First-principles data

When LaMg (Pm-3m) is measured, the formation enthalpy is -24.3 kJ/mol (298 K). MS2 gives B2 LaMg in Pm-3m a ΔH_f of -0.1 eV atom⁻¹. As measured, ZrS2 (P-3m1) has a formation enthalpy of -573 kJ/mol (powder, assessed value from the OECD NEA thermochemical review). r²SCAN predicts that 1T-ZrS₂ has a ΔH_f of -1.8 eV atom⁻¹.